Relaxed structures from a DFT study of interstitial B in PbSe (Fm-3m)

They can include metastable forms and reference structures, such as a clean host or a free molecule. Learned potentials proposed many of the starting structures, and made any amorphous part.

A periodic cell (BPb27Se27, charge +1), relaxed in HSE06:
55
Lattice="9.2109 0 -9.2109 0 9.2109 -9.2109 9.2109 9.2109 0" pbc="T T T"
Pb 9.977 9.833 -17.662
Se 15.35 15.345 -15.386
Pb 12.339 9.292 -15.298
Se 12.315 12.384 -15.321
Pb 12.315 15.388 -15.32
Pb 9.197 6.199 -15.233
Pb 9.223 12.355 -15.163
Se 9.036 9.225 -15.005
Se 6.075 9.182 -12.348
Se 12.211 9.223 -12.273
Pb 12.293 12.295 -12.253
Se 15.334 12.264 -12.301
Pb 9.198 15.287 -12.3
Se 12.249 15.345 -12.284
Pb 15.322 15.32 -12.311
Pb 9.187 3.066 -12.183
Se 9.179 6.085 -12.242
Pb 9.165 9.192 -12.152
Se 9.18 12.269 -12.211
Se 3.43 9.224 -9.381
Se 15.84 9.108 -9.322
Pb 6.275 9.188 -9.257
Se 9.149 15.924 -9.278
Pb 6.234 3.061 -9.235
Se 9.208 3.309 -9.209
Se 6.183 6.083 -9.245
Pb 3.19 6.198 -9.228
Se 12.319 6.185 -9.221
Pb 12.364 9.252 -9.204
Se 6.213 12.269 -9.243
Pb 3.26 12.354 -9.201
Se 12.314 12.371 -9.186
Pb 6.124 15.285 -9.228
Pb 9.292 6.197 -9.133
Pb 9.314 12.264 -9.108
Se 9.459 9.378 -8.972
Se 6.173 3.094 -6.172
Pb 6.117 6.116 -6.151
Se 3.053 6.231 -6.158
Se 6.149 9.223 -6.213
Pb 15.325 9.177 -6.166
Pb 3.094 3.11 -6.119
Se 9.202 6.184 -6.108
Pb 9.22 9.252 -6.066
Se 12.268 9.271 -6.15
Pb 6.171 12.295 -6.13
Se 9.237 12.369 -6.109
Pb 5.999 9.174 -3.214
Pb 6.1 3.037 -3.112
Pb 3.064 6.118 -3.097
Se 6.11 6.115 -3.104
Pb 12.259 9.176 -3.096
Se 3.039 3.095 -3.04
Se 9.102 9.11 -2.587
B 8.544 8.582 -0.673

A periodic cell (BPb27Se27, net moment 1 μB), relaxed in HSE06 with forces of up to 0.11 eV/Å left:
55
Lattice="9.2109 0 -9.2109 0 9.2109 -9.2109 9.2109 9.2109 0" pbc="T T T"
Pb 9.979 9.824 -17.662
Se 15.356 15.353 -15.393
Pb 12.33 9.291 -15.307
Se 12.313 12.384 -15.322
Pb 12.317 15.392 -15.315
Pb 9.21 6.182 -15.223
Pb 9.246 12.36 -15.156
Se 9.025 9.216 -14.981
Se 6.068 9.175 -12.356
Se 12.2 9.22 -12.269
Se 15.324 12.256 -12.309
Pb 9.192 15.272 -12.294
Pb 15.312 15.306 -12.318
Se 12.241 15.352 -12.278
Pb 9.193 3.077 -12.186
Se 9.165 6.096 -12.242
Se 9.163 12.261 -12.198
Pb 12.285 12.298 -12.246
Pb 9.153 9.206 -12.13
Se 3.453 9.212 -9.393
Se 6.182 6.093 -9.258
Se 15.837 9.105 -9.336
Pb 6.3 9.199 -9.269
Se 6.227 12.26 -9.26
Se 9.144 15.928 -9.284
Pb 6.231 3.075 -9.229
Se 9.211 3.312 -9.205
Pb 3.2 6.179 -9.215
Se 12.325 6.193 -9.227
Pb 12.367 9.258 -9.211
Pb 3.266 12.357 -9.175
Se 12.328 12.356 -9.198
Pb 6.132 15.271 -9.234
Pb 9.307 6.2 -9.116
Pb 9.332 12.278 -9.092
Se 9.479 9.399 -8.954
Se 6.175 3.087 -6.179
Pb 6.116 6.107 -6.154
Se 3.053 6.237 -6.159
Se 6.153 9.22 -6.223
Pb 15.314 9.183 -6.166
Se 12.26 9.273 -6.157
Pb 3.1 3.104 -6.114
Se 9.195 6.193 -6.102
Pb 9.214 9.256 -6.064
Pb 6.176 12.296 -6.137
Se 9.226 12.354 -6.096
Pb 5.99 9.185 -3.223
Pb 6.09 3.045 -3.125
Pb 3.061 6.109 -3.098
Se 6.099 6.127 -3.114
Pb 12.26 9.182 -3.107
Se 3.032 3.087 -3.038
Se 9.088 9.105 -2.591
B 8.544 8.584 -0.672

A periodic cell (BPb27Se27, charge -1, net moment 2 μB), relaxed in HSE06:
55
Lattice="9.2109 0 -9.2109 0 9.2109 -9.2109 9.2109 9.2109 0" pbc="T T T"
B 12.84 11.739 -15.934
Pb 18.377 15.356 -15.382
Se 9.245 9.275 -15.333
Se 15.315 15.319 -15.348
Se 11.771 12.844 -14.812
Pb 15.279 15.311 -12.353
Pb 12.236 6.147 -12.322
Se 6.17 9.177 -12.287
Pb 9.205 9.226 -12.335
Se 12.316 9.25 -12.257
Se 15.336 12.249 -12.303
Se 9.229 6.154 -12.237
Se 9.19 12.285 -12.202
Se 12.301 15.405 -12.166
Pb 12.303 12.267 -12.013
Pb 6.155 9.152 -9.278
Se 6.249 12.229 -9.275
Pb 15.361 12.245 -9.252
Se 9.288 3.049 -9.153
Se 6.206 6.108 -9.214
Pb 9.206 6.102 -9.232
Se 3.144 9.098 -9.243
Se 9.271 9.186 -9.184
Pb 12.274 9.197 -9.242
Se 15.409 9.161 -9.216
Pb 9.205 12.262 -9.226
Pb 12.257 15.339 -9.208
Se 9.253 15.355 -9.167
Se 12.339 6.088 -9.133
Pb 3.157 12.153 -9.113
Se 12.344 12.241 -9.073
Pb 3.12 9.378 -6.266
Pb 6.021 12.154 -6.273
Pb 8.956 3.065 -6.201
Pb 6.07 6.129 -6.191
Pb 12.275 6.43 -6.223
Se 6.21 9.121 -6.151
Pb 9.171 9.237 -6.174
Pb 15.328 9.198 -6.185
Se 6.028 3.05 -6.142
Se 3.056 6.205 -6.062
Se 9.168 6.23 -6.101
Se 12.313 9.351 -6.109
Se 9.188 12.327 -6.11
Pb 2.959 3.193 -6.037
Pb 6.115 3.051 -3.099
Se 6.167 6.133 -3.056
Pb 9.191 6.114 -3.129
Pb 6.116 9.189 -3.125
Pb 12.253 9.235 -3.083
Pb 9.202 12.282 -3.115
Se 3.087 3.093 -3.033
Se 9.228 9.211 -3.032
Pb 6.119 6.1 -0.05
Pb 9.202 9.193 -0.035

A periodic cell (BPb27Se27, charge -3), relaxed in HSE06:
55
Lattice="9.2109 0 -9.2109 0 9.2109 -9.2109 9.2109 9.2109 0" pbc="T T T"
Pb 9.243 9.253 -18.406
Pb 12.394 12.414 -18.217
B 12.781 12.824 -15.887
Pb 15.116 12.405 -15.519
Pb 12.285 15.092 -15.536
Se 15.469 15.454 -15.444
Se 9.135 9.114 -15.266
Se 11.698 11.65 -14.787
Pb 15.249 9.241 -12.382
Pb 15.273 15.333 -12.419
Se 6.148 9.218 -12.286
Pb 9.17 9.221 -12.316
Se 15.319 12.311 -12.315
Se 9.189 6.157 -12.193
Se 9.171 12.28 -12.17
Se 12.296 15.346 -12.234
Se 12.275 9.179 -12.126
Pb 12.278 12.297 -12.033
Se 6.282 6.23 -9.281
Se 12.473 6.27 -9.298
Pb 6.135 9.251 -9.278
Pb 15.394 12.305 -9.279
Se 6.314 12.391 -9.325
Pb 3.103 6.139 -9.238
Pb 9.247 6.125 -9.22
Pb 12.289 9.221 -9.19
Se 15.475 9.272 -9.248
Pb 9.242 12.298 -9.17
Se 9.341 15.409 -9.161
Se 9.315 3.106 -9.124
Se 3.16 9.249 -9.14
Se 9.295 9.216 -9.133
Se 12.385 12.324 -9.074
Se 5.992 3.08 -6.164
Pb 8.942 3.056 -6.173
Pb 6.101 6.123 -6.243
Pb 3.107 8.928 -6.248
Pb 15.265 9.209 -6.221
Pb 9.185 15.294 -6.174
Se 3.122 6.016 -6.108
Se 9.197 6.082 -6.08
Se 6.123 9.212 -6.148
Pb 9.186 9.188 -6.142
Se 9.166 12.228 -6.069
Se 12.25 9.205 -6.016
Pb 12.165 12.167 -6.026
Pb 6.051 3.085 -3.128
Pb 3.008 6.084 -3.109
Pb 9.178 6.104 -3.129
Se 6.16 6.188 -3.123
Pb 12.218 9.196 -3.113
Pb 9.187 12.276 -3.107
Se 3.051 3.076 -3.015
Se 9.207 9.213 -2.992
Pb 6.201 6.197 -0.115

A periodic cell (BPb27Se27, charge -2, net moment 1 μB), relaxed in HSE06:
55
Lattice="9.2109 0 -9.2109 0 9.2109 -9.2109 9.2109 9.2109 0" pbc="T T T"
Pb 12.35 12.43 -18.265
B 12.812 12.826 -15.899
Pb 15.172 12.44 -15.479
Pb 12.31 15.12 -15.501
Se 15.472 15.438 -15.413
Se 9.138 9.13 -15.281
Se 11.728 11.674 -14.812
Pb 15.263 9.237 -12.368
Pb 15.299 15.348 -12.379
Se 6.158 9.225 -12.273
Pb 9.177 9.22 -12.325
Se 15.335 12.314 -12.311
Se 12.309 15.33 -12.263
Se 9.209 6.145 -12.217
Se 9.188 12.274 -12.185
Se 12.286 9.181 -12.138
Pb 12.281 12.294 -12.028
Se 6.247 6.222 -9.252
Se 12.427 6.251 -9.284
Pb 6.122 9.249 -9.267
Pb 15.368 12.311 -9.269
Se 6.277 12.384 -9.298
Pb 9.222 0.034 -9.211
Pb 9.217 6.138 -9.239
Pb 12.276 9.225 -9.204
Se 15.448 9.278 -9.226
Pb 9.21 12.294 -9.203
Se 9.312 15.396 -9.177
Pb 12.289 15.353 -9.244
Se 9.295 3.106 -9.126
Se 9.279 9.223 -9.148
Se 3.145 9.267 -9.111
Se 12.367 12.317 -9.071
Se 6.004 3.071 -6.159
Pb 8.939 3.071 -6.176
Pb 6.118 6.138 -6.218
Pb 3.089 8.899 -6.232
Pb 9.169 9.193 -6.16
Pb 15.277 9.219 -6.214
Pb 9.189 15.31 -6.181
Se 3.144 5.985 -6.135
Se 9.249 6.077 -6.101
Se 6.093 9.229 -6.134
Se 9.188 12.24 -6.077
Se 12.237 9.14 -6.024
Pb 12.17 12.149 -6.034
Pb 6.069 3.083 -3.107
Pb 3.021 6.092 -3.103
Pb 9.192 6.114 -3.133
Se 6.174 6.18 -3.103
Pb 12.23 9.189 -3.106
Pb 9.195 12.275 -3.119
Se 3.071 3.075 -3.034
Se 9.221 9.209 -3.009
Pb 6.181 6.19 -0.103

A periodic cell (BPb27Se27, net moment 1 μB), relaxed in HSE06:
55
Lattice="9.2109 0 -9.2109 0 9.2109 -9.2109 9.2109 9.2109 0" pbc="T T T"
B 12.84 11.706 -15.943
Pb 18.337 15.347 -15.4
Se 9.292 9.274 -15.348
Se 15.296 15.325 -15.332
Se 11.823 12.825 -14.846
Se 9.247 6.153 -12.258
Pb 12.248 6.157 -12.288
Se 6.176 9.196 -12.268
Pb 9.206 9.218 -12.331
Se 12.323 9.267 -12.303
Se 15.345 12.26 -12.276
Pb 15.293 15.318 -12.336
Se 9.207 12.294 -12.234
Se 12.307 15.402 -12.189
Pb 12.314 12.257 -11.983
Pb 9.188 6.105 -9.252
Pb 6.156 9.15 -9.268
Pb 12.259 9.184 -9.261
Se 9.278 3.048 -9.175
Se 6.19 6.105 -9.192
Se 3.119 9.113 -9.245
Se 9.255 9.193 -9.201
Se 15.382 9.174 -9.187
Pb 3.103 12.11 -9.174
Se 6.215 12.238 -9.231
Pb 15.347 12.236 -9.238
Pb 9.177 12.258 -9.245
Se 9.246 15.344 -9.179
Pb 12.248 15.326 -9.243
Se 12.325 6.082 -9.109
Se 12.336 12.247 -9.062
Pb 3.088 9.29 -6.25
Pb 8.951 3.053 -6.214
Pb 6.102 6.12 -6.184
Pb 12.268 6.483 -6.222
Pb 9.16 9.22 -6.178
Pb 15.346 9.193 -6.159
Pb 6.074 12.128 -6.229
Se 6.035 3.07 -6.117
Se 9.188 6.212 -6.114
Se 3.058 6.309 -6.062
Se 6.211 9.141 -6.128
Se 12.339 9.4 -6.146
Se 9.208 12.316 -6.12
Pb 2.962 3.2 -6.038
Pb 6.137 3.052 -3.083
Pb 9.185 6.117 -3.129
Pb 6.138 9.184 -3.093
Se 9.246 9.226 -3.055
Pb 12.263 9.221 -3.074
Pb 9.2 12.278 -3.109
Se 3.086 3.1 -3.048
Se 6.171 6.136 -3.041
Pb 9.175 9.179 -0.052
Pb 6.109 6.099 -0.039

A periodic cell (BPb27Se27, charge +3), relaxed in DD-RSH-CAM:
55
Lattice="9.2109 0 -9.2109 0 9.2109 -9.2109 9.2109 9.2109 0" pbc="T T T"
Se 9.201 9.197 -15.331
Se 12.59 12.664 -15.043
Se 15.062 15.014 -15.047
B 13.823 13.844 -13.807
Se 15.057 12.662 -12.571
Se 12.584 15.013 -12.565
Se 9.324 6.117 -12.298
Se 12.319 9.07 -12.299
Pb 9.213 9.209 -12.298
Pb 15.354 9.222 -12.281
Se 6.152 9.381 -12.269
Pb 6.162 12.309 -12.26
Se 9.123 12.289 -12.281
Pb 6.375 6.403 -12.05
Pb 12.075 12.04 -12.082
Se 12.309 6.116 -9.307
Se 6.142 12.291 -9.296
Pb 6.141 3.051 -9.173
Se 9.213 3.072 -9.21
Pb 9.211 6.121 -9.214
Se 3.093 9.196 -9.222
Pb 6.124 9.212 -9.21
Se 9.222 9.183 -9.202
Pb 12.267 9.194 -9.241
Se 15.352 9.201 -9.182
Pb 9.204 12.257 -9.218
Se 9.218 15.323 -9.206
Pb 12.258 15.347 -9.192
Se 6.126 6.119 -9.101
Se 12.289 12.284 -9.118
Pb 12.053 6.392 -6.367
Pb 6.342 12.043 -6.343
Se 6.22 2.952 -6.212
Pb 9.165 3.048 -6.155
Se 2.979 6.276 -6.23
Pb 3.041 9.208 -6.171
Pb 9.182 9.195 -6.157
Pb 12.25 12.294 -6.172
Pb 9.23 15.349 -6.167
Pb 6.139 6.129 -6.138
Se 9.111 6.116 -6.116
Se 6.123 9.072 -6.106
Pb 15.325 9.203 -6.147
Se 12.285 9.375 -6.139
Se 9.305 12.283 -6.136
Pb 0.038 3.048 -3.071
Pb 3.074 6.127 -3.074
Pb 9.186 6.146 -3.055
Se 9.241 9.199 -3.073
Pb 12.276 9.2 -3.098
Se 2.997 2.951 -2.992
Se 6.238 6.283 -2.974
Pb 3.056 3.045 -0.048
Pb 6.159 6.148 -0.03
Pb 9.198 9.205 -0.016

A periodic cell (BPb27Se27, charge +2, net moment 1 μB), relaxed in DD-RSH-CAM:
55
Lattice="9.2109 0 -9.2109 0 9.2109 -9.2109 9.2109 9.2109 0" pbc="T T T"
Pb 9.85 9.828 -17.79
Se 12.283 12.308 -15.351
Se 15.356 15.347 -15.385
Pb 6.147 9.192 -15.314
Pb 12.383 9.231 -15.255
Pb 15.392 12.301 -15.319
Pb 12.339 15.361 -15.298
Pb 9.223 6.19 -15.211
Pb 9.241 12.386 -15.167
Se 9.13 9.24 -15.089
Pb 15.213 9.216 -12.422
Se 9.178 6.093 -12.265
Pb 3.111 9.193 -12.276
Se 6.076 9.188 -12.348
Se 12.211 9.211 -12.261
Se 15.327 12.271 -12.308
Pb 9.235 15.259 -12.328
Se 12.248 15.346 -12.279
Pb 15.338 15.326 -12.297
Pb 9.212 3.121 -12.19
Pb 9.21 9.227 -12.165
Se 9.173 12.245 -12.208
Pb 12.316 12.301 -12.245
Se 15.801 9.063 -9.363
Se 3.341 9.235 -9.291
Se 9.111 15.907 -9.313
Pb 6.229 3.116 -9.212
Se 9.22 3.355 -9.196
Se 6.157 6.088 -9.246
Pb 3.212 6.188 -9.203
Se 12.29 6.202 -9.209
Pb 6.262 9.223 -9.214
Pb 12.346 9.275 -9.162
Se 6.216 12.246 -9.248
Se 12.318 12.34 -9.198
Pb 3.256 12.384 -9.184
Pb 6.095 15.258 -9.191
Pb 9.299 6.256 -9.125
Pb 9.323 12.338 -9.102
Se 9.417 9.435 -9.014
Se 6.167 3.074 -6.179
Se 6.162 9.212 -6.211
Pb 3.127 3.11 -6.087
Pb 6.142 6.117 -6.115
Se 3.066 6.188 -6.145
Se 9.213 6.204 -6.134
Se 12.28 9.238 -6.14
Pb 9.263 9.275 -6.083
Se 9.224 12.34 -6.104
Pb 6.122 3.074 -3.091
Pb 3.1 6.118 -3.073
Se 6.113 6.128 -3.1
Se 3.031 3.074 -3.045
Se 9.058 9.062 -2.627
B 8.385 8.428 -0.828

A periodic cell (BPb27Se27, charge +1), relaxed in DD-RSH-CAM:
55
Lattice="9.2109 0 -9.2109 0 9.2109 -9.2109 9.2109 9.2109 0" pbc="T T T"
Pb 9.975 9.832 -17.666
Se 15.352 15.344 -15.387
Pb 12.344 9.286 -15.292
Se 12.313 12.384 -15.323
Pb 12.314 15.389 -15.321
Pb 9.198 6.2 -15.237
Pb 9.222 12.358 -15.166
Se 9.042 9.227 -15.009
Se 6.07 9.182 -12.352
Se 12.207 9.222 -12.27
Pb 12.29 12.294 -12.254
Se 15.333 12.264 -12.302
Pb 9.199 15.282 -12.302
Se 12.247 15.343 -12.283
Pb 15.321 15.322 -12.312
Pb 9.187 3.061 -12.187
Se 9.18 6.083 -12.239
Se 9.178 12.266 -12.205
Pb 9.164 9.19 -12.139
Se 3.426 9.226 -9.376
Se 15.837 9.105 -9.323
Pb 6.29 9.187 -9.257
Se 9.154 15.92 -9.273
Pb 6.23 3.056 -9.236
Se 9.212 3.315 -9.205
Se 6.186 6.08 -9.244
Pb 3.186 6.199 -9.227
Se 12.32 6.185 -9.219
Pb 12.378 9.253 -9.206
Se 6.219 12.266 -9.244
Pb 3.256 12.357 -9.202
Se 12.319 12.374 -9.186
Pb 6.123 15.28 -9.226
Pb 9.291 6.214 -9.134
Pb 9.311 12.28 -9.112
Se 9.463 9.385 -8.969
Se 6.173 3.094 -6.174
Pb 6.119 6.118 -6.153
Se 3.054 6.227 -6.156
Se 6.152 9.222 -6.216
Pb 15.321 9.179 -6.174
Pb 3.095 3.112 -6.118
Se 9.203 6.185 -6.106
Pb 9.219 9.254 -6.052
Se 12.27 9.271 -6.148
Pb 6.17 12.294 -6.133
Se 9.237 12.372 -6.104
Pb 5.995 9.176 -3.218
Pb 6.099 3.034 -3.113
Pb 3.062 6.12 -3.095
Se 6.111 6.114 -3.103
Pb 12.25 9.179 -3.099
Se 3.037 3.094 -3.039
Se 9.1 9.107 -2.591
B 8.532 8.566 -0.685

A periodic cell (BPb27Se27, net moment 1 μB), relaxed in DD-RSH-CAM:
55
Lattice="9.2109 0 -9.2109 0 9.2109 -9.2109 9.2109 9.2109 0" pbc="T T T"
Pb 9.968 9.819 -17.672
Se 15.352 15.353 -15.395
Pb 12.325 9.286 -15.31
Se 12.316 12.381 -15.32
Pb 12.317 15.383 -15.32
Pb 9.201 6.192 -15.226
Pb 9.245 12.36 -15.166
Se 9.04 9.229 -14.995
Se 6.061 9.178 -12.363
Se 12.199 9.218 -12.272
Pb 12.281 12.302 -12.251
Se 15.32 12.256 -12.314
Pb 9.191 15.267 -12.295
Pb 15.313 15.312 -12.324
Se 12.24 15.351 -12.282
Pb 9.186 3.079 -12.181
Se 9.171 6.099 -12.236
Se 9.165 12.26 -12.187
Pb 9.149 9.199 -12.134
Se 3.44 9.227 -9.377
Se 6.188 6.094 -9.253
Se 15.832 9.104 -9.336
Pb 6.296 9.197 -9.274
Se 6.236 12.259 -9.257
Se 9.152 15.919 -9.277
Pb 6.24 3.072 -9.239
Se 9.225 3.308 -9.193
Pb 3.195 6.193 -9.22
Se 12.337 6.198 -9.22
Pb 12.396 9.251 -9.215
Pb 3.259 12.36 -9.18
Se 12.342 12.362 -9.2
Pb 6.131 15.263 -9.231
Pb 9.312 6.208 -9.115
Pb 9.325 12.305 -9.093
Se 9.47 9.396 -8.965
Se 6.17 3.083 -6.182
Pb 6.126 6.107 -6.158
Se 6.149 9.22 -6.224
Pb 15.327 9.178 -6.176
Pb 3.093 3.108 -6.115
Se 3.062 6.23 -6.149
Se 9.204 6.198 -6.091
Se 12.276 9.266 -6.142
Pb 6.174 12.305 -6.143
Se 9.223 12.359 -6.082
Pb 9.209 9.254 -6.036
Pb 5.985 9.188 -3.227
Pb 6.087 3.039 -3.122
Pb 3.055 6.106 -3.087
Se 6.099 6.127 -3.113
Pb 12.249 9.182 -3.093
Se 3.028 3.084 -3.041
Se 9.086 9.105 -2.597
B 8.519 8.552 -0.697

A periodic cell (BPb27Se27, charge -1, net moment 2 μB), relaxed in DD-RSH-CAM:
55
Lattice="9.2109 0 -9.2109 0 9.2109 -9.2109 9.2109 9.2109 0" pbc="T T T"
B 12.845 11.733 -15.939
Pb 18.371 15.361 -15.381
Se 9.25 9.273 -15.335
Se 15.312 15.314 -15.349
Se 11.779 12.845 -14.819
Pb 15.282 15.311 -12.351
Pb 12.238 6.151 -12.313
Se 6.168 9.176 -12.29
Pb 9.205 9.224 -12.333
Se 12.315 9.249 -12.264
Se 15.337 12.249 -12.309
Se 9.229 6.153 -12.24
Se 9.196 12.286 -12.21
Se 12.298 15.402 -12.171
Pb 12.308 12.266 -12.009
Pb 6.159 9.148 -9.28
Se 6.24 12.226 -9.266
Pb 15.365 12.246 -9.254
Se 9.292 3.049 -9.157
Se 6.205 6.108 -9.216
Pb 9.207 6.103 -9.232
Se 3.147 9.102 -9.239
Se 9.27 9.185 -9.185
Pb 12.275 9.193 -9.245
Se 15.407 9.162 -9.217
Pb 9.208 12.262 -9.226
Pb 12.259 15.337 -9.209
Se 9.254 15.355 -9.168
Se 12.338 6.083 -9.134
Pb 3.148 12.16 -9.125
Se 12.343 12.239 -9.067
Pb 3.113 9.368 -6.258
Pb 6.033 12.162 -6.261
Pb 8.952 3.064 -6.204
Pb 6.073 6.129 -6.192
Pb 12.275 6.436 -6.221
Se 6.205 9.126 -6.156
Pb 9.172 9.237 -6.173
Pb 15.334 9.194 -6.184
Se 6.022 3.049 -6.142
Se 3.051 6.217 -6.06
Se 9.171 6.226 -6.101
Se 12.313 9.357 -6.112
Se 9.175 12.327 -6.113
Pb 2.958 3.194 -6.036
Pb 6.118 3.05 -3.099
Se 6.165 6.133 -3.06
Pb 9.19 6.117 -3.124
Pb 6.118 9.189 -3.123
Pb 12.254 9.233 -3.082
Pb 9.199 12.28 -3.11
Se 3.088 3.093 -3.02
Se 9.227 9.209 -3.034
Pb 6.122 6.103 -0.05
Pb 9.203 9.193 -0.034

A periodic cell (BPb27Se27, charge -3), relaxed in DD-RSH-CAM:
55
Lattice="9.2109 0 -9.2109 0 9.2109 -9.2109 9.2109 9.2109 0" pbc="T T T"
Pb 9.246 9.25 -18.402
Pb 12.387 12.403 -18.249
B 12.786 12.834 -15.894
Pb 15.146 12.389 -15.505
Pb 12.275 15.123 -15.521
Se 15.458 15.442 -15.447
Se 9.137 9.12 -15.265
Se 11.712 11.654 -14.8
Pb 15.252 9.239 -12.379
Pb 15.279 15.339 -12.415
Se 6.143 9.219 -12.292
Pb 9.168 9.219 -12.308
Se 15.317 12.312 -12.323
Se 9.185 6.157 -12.196
Se 9.173 12.279 -12.179
Se 12.293 15.344 -12.242
Se 12.269 9.182 -12.135
Pb 12.28 12.298 -12.021
Pb 6.185 3.095 -9.277
Se 6.279 6.225 -9.283
Se 12.469 6.259 -9.288
Pb 6.142 9.247 -9.279
Se 15.475 9.274 -9.254
Se 6.304 12.391 -9.315
Pb 3.109 6.144 -9.238
Pb 9.251 6.13 -9.219
Pb 12.294 9.223 -9.19
Pb 9.25 12.299 -9.17
Se 9.34 15.407 -9.163
Se 9.323 3.107 -9.131
Se 9.297 9.218 -9.135
Se 3.159 9.255 -9.141
Se 12.384 12.324 -9.068
Se 5.988 3.082 -6.163
Pb 8.933 3.055 -6.177
Pb 6.104 6.128 -6.243
Pb 3.1 8.913 -6.24
Se 6.119 9.218 -6.154
Pb 15.269 9.21 -6.223
Pb 9.188 15.298 -6.17
Se 3.12 6.004 -6.11
Se 9.201 6.083 -6.082
Pb 9.177 9.18 -6.14
Se 9.151 12.229 -6.073
Se 12.246 9.19 -6.018
Pb 12.164 12.167 -6.027
Pb 6.058 3.085 -3.132
Pb 3.009 6.094 -3.109
Pb 9.177 6.108 -3.122
Se 6.155 6.185 -3.126
Pb 12.219 9.189 -3.099
Pb 9.181 12.278 -3.097
Se 3.05 3.076 -3.002
Se 9.205 9.213 -2.994
Pb 6.208 6.205 -0.114

A periodic cell (BPb27Se27, charge -2, net moment 1 μB), relaxed in DD-RSH-CAM:
55
Lattice="9.2109 0 -9.2109 0 9.2109 -9.2109 9.2109 9.2109 0" pbc="T T T"
Pb 12.351 12.415 -18.286
B 12.817 12.838 -15.899
Pb 15.195 12.424 -15.474
Pb 12.303 15.148 -15.488
Se 15.465 15.431 -15.415
Se 9.139 9.135 -15.283
Se 11.74 11.672 -14.826
Pb 15.267 9.234 -12.364
Pb 15.304 15.353 -12.38
Se 6.154 9.227 -12.279
Pb 9.178 9.218 -12.318
Se 15.336 12.313 -12.316
Se 12.308 15.33 -12.269
Se 9.206 6.145 -12.22
Se 9.19 12.273 -12.193
Se 12.283 9.185 -12.145
Pb 12.284 12.297 -12.026
Se 6.245 6.219 -9.254
Se 12.422 6.243 -9.278
Pb 6.129 9.248 -9.268
Pb 15.371 12.315 -9.268
Se 6.269 12.383 -9.29
Pb 9.224 0.03 -9.209
Pb 9.224 6.144 -9.238
Se 9.28 9.226 -9.15
Pb 12.28 9.222 -9.202
Se 15.445 9.28 -9.23
Pb 9.214 12.295 -9.205
Se 9.311 15.393 -9.179
Pb 12.295 15.359 -9.245
Se 9.298 3.106 -9.134
Se 3.143 9.273 -9.112
Se 12.36 12.318 -9.068
Se 6.001 3.073 -6.155
Pb 8.934 3.069 -6.177
Pb 6.122 6.142 -6.219
Pb 3.083 8.889 -6.223
Pb 9.162 9.185 -6.158
Pb 15.279 9.213 -6.214
Pb 9.189 15.314 -6.176
Se 3.14 5.971 -6.136
Se 9.249 6.077 -6.104
Se 6.089 9.238 -6.138
Se 9.171 12.241 -6.085
Se 12.235 9.131 -6.026
Pb 12.165 12.147 -6.031
Pb 6.078 3.085 -3.107
Pb 3.022 6.099 -3.101
Pb 9.192 6.116 -3.128
Se 6.169 6.178 -3.106
Pb 12.233 9.185 -3.094
Pb 9.192 12.277 -3.111
Se 3.075 3.074 -3.015
Se 9.219 9.21 -3.013
Pb 6.183 6.194 -0.099

A periodic cell (BPb27Se27, net moment 1 μB), relaxed in DD-RSH-CAM:
55
Lattice="9.2109 0 -9.2109 0 9.2109 -9.2109 9.2109 9.2109 0" pbc="T T T"
B 12.841 11.702 -15.946
Se 9.291 9.273 -15.35
Pb 18.337 15.352 -15.399
Se 15.292 15.317 -15.334
Se 11.83 12.835 -14.848
Se 9.246 6.151 -12.262
Pb 12.251 6.16 -12.283
Se 6.175 9.196 -12.269
Pb 9.207 9.217 -12.331
Se 12.322 9.266 -12.306
Pb 6.141 12.263 -12.292
Se 15.347 12.26 -12.278
Pb 15.297 15.32 -12.332
Se 9.211 12.294 -12.241
Se 12.305 15.399 -12.194
Pb 12.314 12.259 -11.986
Pb 9.189 6.107 -9.251
Pb 6.154 9.15 -9.263
Pb 12.261 9.181 -9.259
Se 9.276 3.049 -9.182
Se 6.187 6.101 -9.195
Se 3.118 9.115 -9.247
Se 9.253 9.193 -9.203
Se 15.381 9.173 -9.189
Pb 3.103 12.121 -9.181
Se 6.21 12.236 -9.229
Pb 15.347 12.235 -9.236
Pb 9.18 12.257 -9.245
Se 9.245 15.342 -9.182
Pb 12.25 15.327 -9.238
Se 12.323 6.073 -9.11
Se 12.33 12.246 -9.056
Pb 8.955 3.056 -6.215
Pb 6.101 6.122 -6.183
Pb 12.265 6.483 -6.216
Pb 9.164 9.22 -6.177
Pb 15.349 9.191 -6.157
Pb 3.091 9.291 -6.243
Pb 6.08 12.141 -6.222
Se 6.031 3.067 -6.114
Se 9.187 6.208 -6.117
Se 3.053 6.301 -6.064
Se 6.21 9.142 -6.13
Se 12.337 9.41 -6.148
Se 9.193 12.313 -6.128
Pb 2.96 3.202 -6.037
Pb 9.187 6.119 -3.126
Pb 6.141 9.183 -3.093
Se 9.244 9.226 -3.057
Pb 12.266 9.218 -3.074
Pb 9.2 12.278 -3.107
Se 3.09 3.097 -3.035
Se 6.169 6.134 -3.044
Pb 9.18 9.178 -0.052
Pb 6.112 6.099 -0.038
